Relaxed structures from a DFT study of Mo on Si's site in Si2CN4 (Aea2)

They can include metastable forms and reference structures, such as a clean host or a free molecule. Learned potentials proposed many of the starting structures, and made any amorphous part.

A periodic cell (C24MoN96Si47, charge -1, atomic moments summing to 2.6 μB), relaxed in r2SCAN with forces of up to 0.11 eV/Å left:
168
Lattice="0 -13.9259 0 0 0 -14.5487 10.9346 -6.963 -7.2743" pbc="T T T"
N 10.181 -17.094 -21.05
C 10.814 -7.246 -21.053
N 10.715 -20.044 -20.632
Si 7.635 -18.122 -19.386
Si 10.376 -16.8 -19.409
Si 8.767 -9.819 -19.414
N 8.416 -8.185 -19.194
C 8.151 -7.008 -19.158
N 10.662 -15.154 -19.074
C 10.913 -13.98 -19.065
N 7.852 -5.844 -19.06
N 10.277 -10.191 -18.664
N 8.873 -17.195 -18.624
N 7.534 -10.759 -18.649
Si 8.717 -16.776 -16.974
Si 7.694 -11.114 -16.973
Si 4.961 -9.761 -16.976
Si 10.43 -9.79 -16.997
Si 5.955 -4.109 -16.964
N 10.783 -8.156 -16.763
N 8.336 -15.14 -16.733
C 8.193 -13.943 -16.747
N 8.042 -12.746 -16.701
N 5.297 -8.122 -16.706
C 5.415 -6.921 -16.723
N 5.521 -5.719 -16.678
N 7.481 -17.719 -16.222
N 10.238 -17.114 -16.226
N 6.194 -10.712 -16.226
N 3.478 -10.196 -16.231
N 8.923 -10.154 -16.231
N 4.772 -3.078 -16.223
Si 7.638 -18.068 -14.553
Si 10.384 -16.737 -14.56
Mo 0.464 -11.554 -14.625
Si 3.279 -9.817 -14.55
Si 8.76 -9.774 -14.56
Si 2.247 -4.178 -14.563
Si 4.918 -16.693 -14.534
Si 6.028 -11.065 -14.547
C 2.808 -6.981 -14.404
N 2.786 -5.771 -14.413
N 10.726 -15.099 -14.308
C 5.452 -13.878 -14.289
C 10.909 -13.908 -14.318
N 5.629 -12.686 -14.281
N 2.851 -8.184 -14.347
N 8.363 -8.152 -14.311
C 8.175 -6.961 -14.323
N 7.981 -5.773 -14.274
N 5.273 -15.069 -14.236
N 0.049 -1.414 -14.22
N 6.134 -17.674 -13.801
N 8.87 -17.112 -13.824
N 2.179 -10.843 -13.777
N 7.555 -10.747 -13.801
N 4.839 -10.067 -13.81
N 10.272 -10.11 -13.798
N 0.702 -4.001 -13.808
N 3.406 -3.151 -13.79
Si 8.698 -16.718 -12.162
Si 2.222 -11.109 -12.112
Si 7.695 -11.084 -12.12
Si 4.949 -9.749 -12.125
Si 10.42 -9.739 -12.121
Si 0.561 -4.238 -12.108
Si 5.982 -4.115 -12.127
Si 3.248 -2.796 -12.115
N 8.219 -15.105 -11.982
C 10.905 -20.832 -11.878
C 8.156 -13.904 -11.922
N 10.797 -8.11 -11.858
C 5.455 -6.93 -11.873
N 5.582 -5.731 -11.857
N 2.844 -15.113 -11.83
C 2.723 -13.911 -11.798
N 8.083 -12.702 -11.813
N 5.328 -8.127 -11.823
N 2.613 -12.717 -11.69
N 0.222 -5.835 -11.699
N 7.506 -17.704 -11.386
N 10.225 -16.999 -11.421
N 0.711 -10.72 -11.359
N 6.174 -10.726 -11.384
N 3.445 -10.118 -11.362
N 8.906 -10.104 -11.371
N 2.066 -3.808 -11.369
N 4.778 -3.135 -11.376
Si 7.654 -18.087 -9.712
Si 4.938 -16.726 -9.698
Si 10.336 -16.619 -9.729
Si 0.54 -11.1 -9.703
Si 6.005 -11.093 -9.713
Si 3.274 -9.77 -9.693
Si 8.757 -9.799 -9.68
Si 2.219 -4.14 -9.69
N 10.323 -14.93 -9.534
C 0.012 -13.923 -9.489
C 5.468 -13.911 -9.467
C 10.83 -13.839 -9.502
N 5.621 -12.717 -9.458
C 8.198 -6.989 -9.45
N 7.981 -5.805 -9.473
N 5.314 -15.105 -9.414
N 0.173 -12.73 -9.416
N 8.416 -8.173 -9.37
N 2.903 -8.145 -9.408
C 2.756 -6.949 -9.431
N 2.614 -5.752 -9.384
N 6.142 -17.712 -8.957
N 7.521 -10.763 -8.954
N 3.422 -3.147 -8.95
N 8.879 -17.167 -8.947
N 2.05 -10.73 -8.94
N 10.251 -10.217 -8.939
N 4.795 -10.129 -8.948
N 0.704 -3.779 -8.943
Si 8.709 -16.791 -7.263
Si 7.668 -11.153 -7.281
Si 2.196 -11.076 -7.264
Si 10.449 -9.918 -7.25
Si 4.952 -9.779 -7.275
Si 0.545 -4.133 -7.267
Si 5.972 -4.149 -7.279
Si 3.262 -2.791 -7.276
N 8.182 -15.187 -7.059
C 8.102 -13.987 -7.076
N 2.877 -15.096 -7.004
C 2.72 -13.9 -7.03
N 8 -12.783 -7.035
N 2.559 -12.707 -6.991
N 5.338 -8.161 -6.991
C 5.43 -6.959 -7.045
N 0.151 -5.752 -6.994
N 5.513 -5.757 -7.04
N 7.487 -17.786 -6.521
N 6.163 -10.756 -6.526
N 0.681 -10.71 -6.52
N 8.91 -10.23 -6.526
N 3.433 -10.118 -6.533
N 2.06 -3.772 -6.522
N 4.777 -3.148 -6.528
Si 4.936 -16.713 -4.853
Si 3.281 -9.764 -4.857
Si 6.012 -11.086 -4.845
Si 0.518 -11.05 -4.836
Si 2.219 -4.114 -4.844
N 5.327 -15.091 -4.594
C 5.463 -13.895 -4.605
N 0.076 -12.668 -4.565
N 5.591 -12.697 -4.551
N 2.863 -8.142 -4.575
C 2.744 -6.94 -4.606
N 2.622 -5.739 -4.582
N 6.126 -17.692 -4.092
N 2.092 -10.79 -4.143
N 4.81 -10.088 -4.114
N 0.7 -3.756 -4.104
N 3.411 -3.104 -4.097
Si 2.147 -11.004 -2.427
Si 0.581 -4.129 -2.429
Si 3.256 -2.704 -2.422
N 2.902 -14.966 -2.203
C 2.534 -13.826 -2.073
N 0.389 -5.776 -2.149
N 2.134 -12.68 -1.894
N 0.725 -10.413 -1.801
N 2.061 -3.682 -1.662

A periodic cell (C24MoN96Si47, charge +1, atomic moments summing to 0.9 μB), relaxed in r2SCAN:
168
Lattice="0 -13.9259 0 0 0 -14.5487 10.9346 -6.963 -7.2743" pbc="T T T"
C 10.758 -7.166 -21.584
N 10.916 -8.346 -21.53
N 10.155 -16.897 -21.003
Si 7.659 -18.08 -19.38
Si 8.746 -9.79 -19.401
Si 10.361 -16.684 -19.298
N 8.366 -8.161 -19.181
C 8.207 -6.966 -19.17
N 8.055 -5.771 -19.109
N 10.757 -15.101 -18.948
N 7.529 -10.756 -18.652
N 10.268 -10.131 -18.659
N 8.853 -17.1 -18.61
Si 7.686 -11.113 -16.975
Si 4.96 -9.783 -16.991
Si 10.416 -9.78 -16.975
Si 5.991 -4.156 -16.961
Si 8.707 -16.747 -16.934
N 8.33 -15.129 -16.656
C 8.19 -13.932 -16.705
N 8.05 -12.736 -16.693
N 5.299 -8.163 -16.692
N 10.781 -8.156 -16.71
C 5.456 -6.968 -16.725
N 5.607 -5.775 -16.692
N 7.502 -17.733 -16.208
N 10.243 -17.104 -16.227
N 6.168 -10.752 -16.233
N 3.438 -10.163 -16.245
N 8.902 -10.141 -16.229
N 4.779 -3.18 -16.214
Si 10.406 -16.743 -14.551
Si 6.017 -11.11 -14.556
Si 3.308 -9.767 -14.58
Si 8.746 -9.782 -14.55
Si 7.663 -18.083 -14.535
Si 4.938 -16.738 -14.54
Mo 0.4 -11.196 -14.535
Si 2.24 -4.183 -14.537
N 5.308 -15.113 -14.28
N 10.786 -15.124 -14.281
C 5.465 -13.919 -14.308
N 5.614 -12.723 -14.274
N 2.83 -8.184 -14.308
N 8.364 -8.163 -14.273
C 2.78 -6.978 -14.319
C 8.202 -6.969 -14.295
N 2.726 -5.778 -14.269
N 8.04 -5.775 -14.254
N 6.151 -17.71 -13.787
N 8.884 -17.1 -13.808
N 2.099 -10.753 -13.789
N 7.529 -10.756 -13.804
N 4.802 -10.122 -13.814
N 10.259 -10.141 -13.799
N 0.702 -3.936 -13.789
N 3.415 -3.163 -13.793
Si 8.73 -16.741 -12.137
Si 2.218 -11.106 -12.086
Si 7.68 -11.108 -12.127
Si 4.947 -9.77 -12.13
Si 10.417 -9.789 -12.124
Si 0.556 -4.16 -12.09
Si 6.001 -4.14 -12.113
Si 3.278 -2.815 -12.115
C 2.733 -13.926 -11.874
C 8.212 -13.925 -11.876
N 2.555 -12.732 -11.859
N 5.311 -8.149 -11.858
C 5.468 -6.954 -11.878
N 2.899 -15.115 -11.84
N 8.374 -15.12 -11.835
N 8.054 -12.731 -11.849
N 10.806 -8.168 -11.845
N 5.623 -5.761 -11.836
C 0.001 -6.947 -11.735
N 0.182 -5.762 -11.723
N 7.523 -17.712 -11.371
N 10.257 -17.105 -11.406
N 0.667 -10.755 -11.399
N 6.158 -10.747 -11.388
N 3.427 -10.125 -11.376
N 8.898 -10.136 -11.375
N 2.068 -3.782 -11.364
N 4.791 -3.164 -11.366
Si 7.67 -18.105 -9.704
Si 10.392 -16.755 -9.744
Si 4.95 -16.734 -9.69
Si 0.523 -11.111 -9.699
Si 6.003 -11.102 -9.712
Si 3.27 -9.767 -9.696
Si 8.758 -9.803 -9.694
Si 2.221 -4.138 -9.685
C 0.002 -13.926 -9.468
C 5.477 -13.918 -9.459
N 8.001 -5.811 -9.468
N 10.818 -15.179 -9.37
N 5.312 -15.11 -9.425
N 0.157 -12.731 -9.443
N 5.641 -12.724 -9.432
N 8.49 -8.168 -9.366
N 2.897 -8.149 -9.421
C 2.748 -6.953 -9.448
C 8.24 -6.99 -9.449
N 2.598 -5.759 -9.416
N 2.045 -10.745 -8.97
N 7.51 -10.732 -8.956
N 4.786 -10.137 -8.962
N 0.7 -3.782 -8.95
N 6.176 -17.699 -8.938
N 8.932 -17.184 -8.927
N 10.256 -10.246 -8.945
N 3.437 -3.169 -8.943
Si 8.639 -16.691 -7.295
Si 2.208 -11.109 -7.292
Si 7.658 -11.096 -7.285
Si 10.422 -9.955 -7.271
Si 4.942 -9.777 -7.288
Si 0.541 -4.147 -7.276
Si 5.992 -4.148 -7.265
Si 3.273 -2.812 -7.268
N 8.107 -15.113 -7.191
N 10.596 -19.881 -7.072
C 8.09 -13.909 -7.124
N 2.895 -15.117 -6.999
C 2.743 -13.923 -7.042
N 2.59 -12.727 -7.023
N 8.061 -12.714 -7.012
N 5.325 -8.159 -7.011
C 0.009 -6.966 -7.04
C 5.472 -6.964 -7.04
N 0.168 -5.771 -7.012
N 5.622 -5.769 -7.008
N 3.425 -10.132 -6.55
N 7.512 -17.721 -6.51
N 0.69 -10.76 -6.543
N 6.154 -10.749 -6.531
N 8.9 -10.175 -6.524
N 2.056 -3.788 -6.528
N 4.785 -3.173 -6.516
Si 0.545 -11.124 -4.872
Si 6.012 -11.115 -4.855
Si 3.284 -9.779 -4.877
Si 2.214 -4.156 -4.858
Si 4.939 -16.747 -4.84
N 5.318 -15.125 -4.564
C 0.019 -13.936 -4.603
C 5.473 -13.931 -4.604
N 0.17 -12.739 -4.565
N 5.627 -12.735 -4.582
N 2.885 -8.17 -4.581
C 2.741 -6.973 -4.619
N 2.593 -5.778 -4.59
N 6.145 -17.728 -4.089
N 2.084 -10.786 -4.146
N 4.795 -10.139 -4.115
N 0.697 -3.808 -4.105
N 3.422 -3.186 -4.096
Si 2.283 -11.158 -2.49
Si 0.56 -4.197 -2.441
Si 3.265 -2.854 -2.419
C 2.731 -13.967 -2.173
C 0.046 -7.021 -2.181
N 0.214 -5.833 -2.193
N 2.853 -15.16 -2.144
N 2.596 -12.765 -2.122
N 0.718 -10.805 -1.8
N 2.058 -3.831 -1.666

A periodic cell (C24MoN96Si47, charge -3, atomic moments summing to 0.8 μB), relaxed in r2SCAN:
168
Lattice="0 -13.9259 0 0 0 -14.5487 10.9346 -6.963 -7.2743" pbc="T T T"
N 10.917 -8.109 -21.627
Mo 10.9 -18.854 -21.5
N 10.199 -16.589 -21.071
N 9.502 -19.051 -20.473
Si 7.999 -18.302 -19.583
Si 10.378 -16.637 -19.412
Si 8.747 -9.796 -19.391
C 10.888 -13.896 -18.988
N 8.349 -8.224 -19.007
C 8.029 -7.062 -18.993
N 7.636 -5.926 -18.88
N 10.654 -15.054 -18.756
N 7.539 -10.813 -18.666
N 10.263 -10.145 -18.652
N 8.92 -17.175 -18.616
Si 6.024 -4.212 -17.064
Si 8.699 -16.813 -16.986
Si 7.673 -11.163 -16.984
Si 10.396 -9.768 -16.982
Si 4.901 -9.845 -16.949
C 10.915 -20.866 -16.769
N 8.256 -15.192 -16.662
C 8.166 -13.992 -16.722
N 8.073 -12.784 -16.711
N 5.296 -8.219 -16.689
N 10.745 -8.138 -16.7
C 5.426 -7.016 -16.728
N 5.55 -5.817 -16.694
N 4.798 -3.245 -16.254
N 7.509 -17.801 -16.218
N 10.224 -17.115 -16.202
N 6.155 -10.811 -16.229
N 3.387 -10.233 -16.224
N 8.886 -10.175 -16.232
Si 4.931 -16.808 -14.587
Si 8.728 -9.819 -14.556
Si 2.2 -4.241 -14.556
Si 7.655 -18.11 -14.546
Si 10.382 -16.773 -14.539
Si 5.989 -11.149 -14.547
Si 3.17 -9.943 -14.529
C 0.144 -13.862 -14.407
N 5.286 -15.172 -14.313
N 10.738 -15.135 -14.261
C 5.468 -13.98 -14.324
C 10.913 -13.946 -14.326
N 5.662 -12.79 -14.271
N 2.857 -8.263 -14.289
N 8.359 -8.194 -14.291
C 2.69 -7.072 -14.301
C 8.193 -6.999 -14.292
N 2.539 -5.867 -14.251
N 8.03 -5.808 -14.223
N 6.145 -17.748 -13.796
N 8.869 -17.135 -13.793
N 2.07 -10.956 -13.789
N 7.514 -10.782 -13.8
N 4.779 -10.176 -13.819
N 10.245 -10.172 -13.804
N 0.696 -3.799 -13.817
N 3.423 -3.251 -13.824
Si 3.256 -2.811 -12.166
Si 8.735 -16.767 -12.112
Si 2.17 -11.134 -12.143
Si 7.676 -11.113 -12.117
Si 4.921 -9.809 -12.15
Si 10.425 -9.816 -12.126
Si 5.986 -4.151 -12.116
Si 0.538 -4.147 -12.141
N 2.882 -15.112 -11.954
N 8.352 -15.126 -11.893
C 8.209 -13.931 -11.889
N 5.313 -8.171 -11.904
N 10.833 -8.202 -11.869
C 5.454 -6.974 -11.898
N 0.186 -5.758 -11.87
C 2.697 -13.921 -11.831
N 8.064 -12.733 -11.833
N 5.595 -5.776 -11.831
N 2.524 -12.745 -11.628
N 7.495 -17.708 -11.372
N 10.237 -17.128 -11.38
N 6.165 -10.743 -11.372
N 0.71 -10.629 -11.366
N 3.435 -10.169 -11.373
N 8.899 -10.137 -11.382
N 2.049 -3.772 -11.388
N 4.766 -3.165 -11.393
Si 7.666 -18.02 -9.68
Si 4.91 -16.719 -9.718
Si 0.519 -11.061 -9.731
Si 6.02 -11.074 -9.688
Si 3.264 -9.792 -9.717
Si 8.777 -9.745 -9.705
Si 2.196 -4.135 -9.717
Si 10.453 -16.875 -9.648
N 10.901 -15.217 -9.488
N 5.198 -15.066 -9.494
C 5.46 -13.891 -9.469
N 0.151 -12.711 -9.491
N 2.925 -8.148 -9.46
N 8.46 -8.108 -9.46
C 2.733 -6.959 -9.485
C 8.233 -6.921 -9.47
N 5.717 -12.714 -9.39
N 2.542 -5.768 -9.446
N 7.984 -5.744 -9.448
N 6.133 -17.655 -8.966
N 8.875 -17.049 -8.969
N 7.527 -10.669 -8.951
N 10.278 -10.162 -8.962
N 0.687 -3.77 -8.959
N 3.406 -3.173 -8.956
N 2.034 -10.725 -8.943
N 4.779 -10.133 -8.944
Si 8.714 -16.585 -7.289
N 7.989 -15.01 -7.337
Si 2.194 -11.1 -7.276
Si 7.709 -11.028 -7.274
Si 4.935 -9.749 -7.269
Si 10.46 -9.72 -7.292
Si 0.529 -4.16 -7.293
Si 6.014 -4.076 -7.276
Si 3.251 -2.826 -7.272
C 8.064 -13.823 -7.17
C 2.699 -13.934 -7.062
C 5.46 -6.918 -7.069
N 0.152 -5.789 -7.056
N 5.654 -5.731 -7.068
N 2.826 -15.132 -7.026
N 2.565 -12.736 -7.045
N 8.125 -12.626 -6.963
N 5.255 -8.11 -7.025
N 7.481 -17.59 -6.557
N 0.685 -10.751 -6.516
N 6.183 -10.683 -6.525
N 3.431 -10.158 -6.52
N 8.923 -10.043 -6.536
N 2.036 -3.811 -6.534
N 4.752 -3.171 -6.531
Si 6.013 -11.13 -4.866
Si 2.212 -4.191 -4.86
Si 4.992 -16.809 -4.838
Si 0.529 -11.124 -4.832
Si 3.269 -9.848 -4.827
C 5.441 -13.953 -4.66
N 0.14 -12.768 -4.664
N 5.625 -12.758 -4.684
N 5.236 -15.136 -4.59
N 2.904 -8.214 -4.563
C 2.731 -7.023 -4.628
N 2.553 -5.831 -4.644
C 0.018 -0.037 -4.648
N 6.224 -17.737 -4.15
N 2.059 -10.821 -4.109
N 4.792 -10.186 -4.09
N 0.689 -3.849 -4.108
N 3.434 -3.246 -4.112
Si 2.129 -11.212 -2.394
Si 0.525 -4.23 -2.425
Si 3.27 -2.905 -2.433
N 2.68 -12.827 -2.264
C 2.753 -14.025 -2.22
C 0.038 -7.056 -2.21
N 0.104 -5.841 -2.169
N 2.84 -15.23 -2.131
N 0.607 -11.005 -1.742
N 2.06 -3.906 -1.693

A periodic cell (C24MoN96Si47, charge -1, atomic moments summing to 2.6 μB), relaxed in r2SCAN:
168
Lattice="0 -13.9259 0 0 0 -14.5487 10.9346 -6.963 -7.2743" pbc="T T T"
N 10.911 -8.353 -21.446
N 10.171 -17.144 -21.045
Si 7.636 -18.125 -19.383
Si 10.368 -16.796 -19.419
Si 8.759 -9.829 -19.421
N 8.397 -8.194 -19.216
C 8.162 -7.011 -19.163
N 10.683 -15.154 -19.099
C 10.915 -13.976 -19.094
N 7.908 -5.837 -19.038
N 7.527 -10.767 -18.651
N 10.267 -10.191 -18.662
N 8.863 -17.174 -18.627
Si 8.717 -16.772 -16.974
Si 7.692 -11.113 -16.974
Si 4.964 -9.762 -16.989
Si 10.426 -9.798 -16.995
Si 5.955 -4.113 -16.962
N 10.793 -8.167 -16.759
N 8.348 -15.137 -16.714
C 8.197 -13.941 -16.736
N 8.041 -12.744 -16.697
N 5.311 -8.123 -16.739
C 5.423 -6.922 -16.728
N 5.526 -5.72 -16.656
N 7.481 -17.716 -16.222
N 10.236 -17.122 -16.224
N 6.191 -10.712 -16.229
N 3.48 -10.186 -16.241
N 8.917 -10.149 -16.231
N 4.77 -3.083 -16.225
Mo 0.431 -11.612 -14.661
Si 7.637 -18.068 -14.553
Si 10.389 -16.753 -14.554
Si 3.281 -9.785 -14.563
Si 8.76 -9.776 -14.557
Si 2.247 -4.144 -14.556
Si 4.92 -16.681 -14.537
Si 6.021 -11.054 -14.549
N 2.915 -8.134 -14.403
C 2.837 -6.935 -14.411
N 2.785 -5.727 -14.372
N 5.298 -15.062 -14.251
N 10.747 -15.118 -14.302
C 5.456 -13.867 -14.298
C 10.917 -13.925 -14.317
N 5.613 -12.673 -14.285
N 8.38 -8.15 -14.306
C 8.178 -6.961 -14.319
N 7.974 -5.774 -14.272
N 6.131 -17.671 -13.808
N 8.872 -17.119 -13.819
N 2.143 -10.749 -13.797
N 7.548 -10.743 -13.802
N 4.837 -10.052 -13.813
N 10.269 -10.121 -13.793
N 0.707 -3.961 -13.803
N 3.404 -3.112 -13.789
Si 8.702 -16.736 -12.152
Si 2.203 -11.079 -12.155
Si 7.69 -11.093 -12.123
Si 4.943 -9.756 -12.124
Si 10.421 -9.764 -12.113
Si 0.556 -4.224 -12.112
Si 5.975 -4.122 -12.137
Si 3.251 -2.789 -12.106
N 8.249 -15.116 -11.96
C 10.92 -20.863 -11.871
C 8.164 -13.916 -11.92
C 5.439 -6.939 -11.88
N 5.567 -5.742 -11.906
N 2.878 -15.11 -11.771
C 2.697 -13.917 -11.842
N 2.509 -12.729 -11.841
N 8.074 -12.714 -11.831
N 5.305 -8.135 -11.792
N 10.81 -8.14 -11.844
N 0.207 -5.827 -11.735
N 7.495 -17.712 -11.393
N 10.227 -17.034 -11.412
N 0.691 -10.737 -11.371
N 6.17 -10.731 -11.388
N 3.441 -10.148 -11.364
N 8.903 -10.12 -11.37
N 2.062 -3.806 -11.373
N 4.775 -3.152 -11.372
Si 7.638 -18.117 -9.723
Si 4.932 -16.743 -9.693
Si 10.329 -16.665 -9.719
Si 0.533 -11.108 -9.708
Si 5.999 -11.11 -9.719
Si 3.272 -9.79 -9.697
Si 8.75 -9.816 -9.678
Si 2.214 -4.153 -9.696
N 7.881 -5.854 -9.569
N 10.37 -14.978 -9.512
C 5.456 -13.93 -9.474
C 10.852 -13.876 -9.486
N 5.592 -12.733 -9.49
C 8.163 -7.019 -9.479
C 0.014 -0.008 -9.488
N 5.315 -15.124 -9.397
N 0.169 -12.739 -9.427
N 2.898 -8.162 -9.42
N 8.43 -8.191 -9.351
C 2.749 -6.967 -9.446
N 2.601 -5.771 -9.406
N 6.133 -17.732 -8.955
N 8.867 -17.204 -8.954
N 7.513 -10.786 -8.959
N 4.79 -10.147 -8.951
N 2.044 -10.745 -8.945
N 10.247 -10.24 -8.941
N 0.701 -3.792 -8.946
N 3.414 -3.167 -8.947
Si 8.705 -16.84 -7.267
Si 7.66 -11.184 -7.287
Si 2.195 -11.096 -7.269
Si 10.433 -9.924 -7.254
Si 4.949 -9.799 -7.277
Si 5.962 -4.169 -7.279
Si 0.536 -4.146 -7.27
Si 3.257 -2.809 -7.274
N 9.927 -20.058 -7.139
N 8.216 -15.217 -7.073
C 8.107 -14.02 -7.086
N 2.871 -15.113 -7.008
C 2.718 -13.917 -7.033
N 7.98 -12.818 -7.044
N 2.562 -12.723 -6.995
N 5.341 -8.183 -6.988
C 10.388 -7.246 -7.039
C 5.428 -6.981 -7.044
N 0.149 -5.767 -6.998
N 5.503 -5.778 -7.038
N 7.467 -17.796 -6.513
N 6.155 -10.783 -6.53
N 0.683 -10.735 -6.517
N 8.899 -10.26 -6.529
N 3.427 -10.132 -6.534
N 2.05 -3.788 -6.524
N 4.768 -3.169 -6.525
Si 4.932 -16.729 -4.854
Si 3.274 -9.781 -4.857
Si 0.519 -11.078 -4.832
Si 6.007 -11.104 -4.848
Si 2.222 -4.133 -4.847
N 5.334 -15.107 -4.601
C 5.464 -13.91 -4.602
N 0.097 -12.7 -4.566
N 2.849 -8.16 -4.574
C 2.747 -6.957 -4.609
N 2.643 -5.754 -4.589
N 5.586 -12.712 -4.537
N 6.121 -17.712 -4.092
N 2.089 -10.806 -4.132
N 4.806 -10.103 -4.122
N 0.701 -3.791 -4.104
N 3.405 -3.115 -4.098
Si 2.16 -11.026 -2.417
Si 0.578 -4.154 -2.426
Si 3.255 -2.716 -2.426
N 2.9 -14.98 -2.206
C 2.542 -13.84 -2.062
N 0.391 -5.803 -2.14
N 2.154 -12.692 -1.867
N 0.721 -10.471 -1.782
N 2.057 -3.688 -1.665

A periodic cell (C24MoN96Si47, charge -1, atomic moments summing to 2.6 μB), relaxed in r2SCAN:
168
Lattice="0 -13.9259 0 0 0 -14.5487 10.9346 -6.963 -7.2743" pbc="T T T"
N 10.905 -8.359 -21.448
N 10.157 -17.103 -21.046
Si 7.624 -18.149 -19.382
Si 10.341 -16.772 -19.416
Si 8.773 -9.836 -19.421
N 8.444 -8.197 -19.205
C 8.161 -7.026 -19.155
N 10.575 -15.118 -19.082
C 10.906 -13.963 -19.082
N 7.857 -5.864 -19.033
N 10.277 -10.211 -18.66
N 8.852 -17.203 -18.622
N 7.542 -10.767 -18.648
Si 8.703 -16.785 -16.972
Si 7.709 -11.118 -16.973
Si 4.982 -9.768 -16.994
Si 10.437 -9.792 -17
Si 5.946 -4.121 -16.956
N 10.807 -8.156 -16.784
N 5.365 -8.134 -16.762
N 8.307 -15.153 -16.719
C 8.198 -13.951 -16.744
N 8.084 -12.749 -16.708
C 5.433 -6.93 -16.737
N 5.493 -5.725 -16.654
N 7.477 -17.737 -16.216
N 10.228 -17.119 -16.221
N 6.204 -10.723 -16.228
N 3.494 -10.172 -16.247
N 8.928 -10.142 -16.231
N 4.77 -3.076 -16.224
Si 10.386 -16.752 -14.551
Mo 0.429 -11.58 -14.633
Si 3.297 -9.764 -14.571
Si 8.775 -9.764 -14.559
Si 7.626 -18.067 -14.542
Si 4.918 -16.666 -14.539
Si 6.032 -11.043 -14.544
Si 2.256 -4.133 -14.55
N 2.953 -8.11 -14.427
C 2.868 -6.912 -14.408
N 10.738 -15.114 -14.304
N 5.292 -15.045 -14.268
C 5.467 -13.853 -14.293
C 10.917 -13.923 -14.322
N 5.639 -12.661 -14.256
N 8.422 -8.133 -14.315
C 8.182 -6.952 -14.307
N 2.813 -5.706 -14.343
N 7.939 -5.773 -14.238
N 6.125 -17.653 -13.802
N 8.869 -17.121 -13.814
N 2.146 -10.705 -13.8
N 7.559 -10.722 -13.803
N 10.28 -10.122 -13.793
N 4.847 -10.037 -13.817
N 0.712 -3.962 -13.803
N 3.401 -3.085 -13.789
Si 2.199 -11.042 -12.16
Si 8.704 -16.736 -12.145
Si 7.699 -11.083 -12.125
Si 10.432 -9.766 -12.112
Si 4.952 -9.744 -12.126
Si 0.578 -4.221 -12.111
Si 5.967 -4.11 -12.133
Si 3.258 -2.757 -12.105
C 10.929 -20.863 -11.873
N 8.258 -15.115 -11.941
C 8.171 -13.913 -11.923
N 2.468 -12.701 -11.859
N 8.077 -12.711 -11.854
C 5.436 -6.926 -11.88
N 5.538 -5.726 -11.906
N 2.905 -15.071 -11.772
C 2.692 -13.883 -11.85
N 5.326 -8.125 -11.794
N 10.822 -8.14 -11.842
N 0.293 -5.837 -11.73
N 7.495 -17.717 -11.393
N 10.232 -17.036 -11.408
N 0.692 -10.682 -11.374
N 6.18 -10.719 -11.388
N 3.449 -10.133 -11.362
N 8.913 -10.117 -11.366
N 2.071 -3.771 -11.369
N 4.778 -3.128 -11.368
Si 7.632 -18.127 -9.723
Si 4.94 -16.731 -9.687
Si 10.333 -16.679 -9.71
Si 0.535 -11.086 -9.717
Si 6.008 -11.105 -9.721
Si 3.284 -9.776 -9.694
Si 8.762 -9.815 -9.674
Si 2.226 -4.137 -9.696
N 7.854 -5.869 -9.57
N 10.369 -14.994 -9.476
C 0.025 -13.922 -9.517
C 5.47 -13.924 -9.469
C 10.852 -13.89 -9.476
N 0.177 -12.726 -9.464
N 5.614 -12.729 -9.495
C 8.17 -7.024 -9.472
N 5.322 -15.116 -9.383
N 2.931 -8.145 -9.414
C 2.77 -6.95 -9.448
N 2.614 -5.755 -9.416
N 8.47 -8.187 -9.336
N 6.131 -17.734 -8.954
N 8.87 -17.229 -8.955
N 7.521 -10.781 -8.957
N 2.044 -10.724 -8.946
N 10.253 -10.253 -8.937
N 4.799 -10.145 -8.948
N 0.71 -3.784 -8.946
N 3.421 -3.153 -8.944
Si 8.682 -16.846 -7.273
Si 7.676 -11.197 -7.29
Si 2.203 -11.086 -7.272
Si 10.436 -9.929 -7.254
Si 4.969 -9.806 -7.273
Si 5.954 -4.182 -7.281
Si 0.547 -4.143 -7.272
Si 3.263 -2.804 -7.27
N 9.96 -20.044 -7.074
N 8.131 -15.237 -7.11
C 8.092 -14.035 -7.109
N 8.032 -12.827 -7.06
N 5.463 -5.788 -7.057
N 2.865 -15.11 -6.993
C 2.723 -13.913 -7.036
N 2.58 -12.716 -7.017
N 5.402 -8.198 -6.983
C 10.399 -7.242 -7.007
C 5.437 -6.993 -7.049
N 0.158 -5.766 -7.006
N 7.463 -17.827 -6.514
N 6.167 -10.81 -6.534
N 0.689 -10.728 -6.515
N 8.907 -10.266 -6.527
N 3.437 -10.125 -6.536
N 2.059 -3.79 -6.523
N 4.772 -3.17 -6.523
Si 4.934 -16.738 -4.851
Si 3.293 -9.786 -4.857
Si 0.529 -11.075 -4.828
Si 6.028 -11.12 -4.847
Si 2.222 -4.14 -4.847
N 5.313 -15.115 -4.595
C 5.477 -13.923 -4.591
N 0.101 -12.699 -4.571
N 2.887 -8.165 -4.562
C 2.756 -6.965 -4.609
N 2.624 -5.765 -4.598
N 5.637 -12.73 -4.52
N 6.118 -17.719 -4.086
N 2.101 -10.804 -4.134
N 4.822 -10.123 -4.124
N 0.704 -3.797 -4.101
N 3.409 -3.13 -4.097
Si 2.177 -11.025 -2.417
Si 0.583 -4.164 -2.423
Si 3.254 -2.723 -2.43
N 2.881 -14.989 -2.234
N 0.392 -5.816 -2.154
C 2.556 -13.842 -2.07
N 2.197 -12.688 -1.863
N 0.732 -10.483 -1.784
N 2.061 -3.693 -1.662
